Computed values

crystal & symmetry & theory & remark & result & measured \\
\hline
C6H6Al2F2O4 & P-1 & HSE06+D3 & doubtful & hole effective mass mh* harmonically averaged over directions 1.743 m_0 & - \\
AgInTe2 & I-42d & PBEsol & - & ΔHf -0.2 eV per atom & formation enthalpy -115 kJ/mol (at 298 K, by electromotive force measurements) \\